Calculated properties

Calculations on Ge4SSe3 (space group Pm) with rev-vdW-DF2 yield a cell volume per atom of 22.8 Å^3/atom. Calculations on tetragonal In2AsN (space group P-4m2) (biaxially strained by -3% in the (001) plane) with PET-MAD-S 1.6 (machine-learned potential) yield a cell volume per atom of 20.8 Å^3/atom. With PBEsol, we obtain for rhombohedral ordered Hg0.8Zn0.2Se (space group R3m) a cell volume per atom of 27.6 Å^3/atom. With PBE+D3(BJ), we obtain for trigonal Sn2PtS4Se2 (space group P3m1) (at p = 2 GPa) a cell volume per atom of 20.6 Å^3/atom. With SevenNet-l3i5+D3(BJ) (machine-learned potential), we obtain for rhombohedral Cu2SnGeO6 (space group R3) a cell volume per atom of 10.5 Å^3/atom. Measurements on LiSbO3 (Pnna) find a volume of 10.78 Å³/atom (diffraction). With MACE-MPA-0 (machine-learned potential), we obtain for rhombohedral LiSbO3 (space group R-3) a cell volume per atom of 11.8 Å^3/atom. Calculations on monoclinic Al3B5N8 (space group Cm) with PET-MAD-S 1.6 (machine-learned potential) yield a cell volume per atom of 11.4 Å^3/atom. With PBE, we obtain for BaSnZr2O6 (space group P4/mmm) a cell volume per atom of 14.9 Å^3/atom. Calculations on monoclinic Y6ScAlN8 (space group C2/m) with PBEsol yield a cell volume per atom of 13.2 Å^3/atom. With MACE-MPA-0 (machine-learned potential), we obtain for trigonal Cu2AlGaO4 (space group P-3m1) (at p = 3 GPa) a cell volume per atom of 10.6 Å^3/atom. Calculations on trigonal SnSi5Ge6 (space group P3m1) with PBEsol yield a cell volume per atom of 22.3 Å^3/atom. Calculations on hexagonal GaPb (space group P63/mmc) with r²SCAN yield a cell volume per atom of 26.3 Å^3/atom.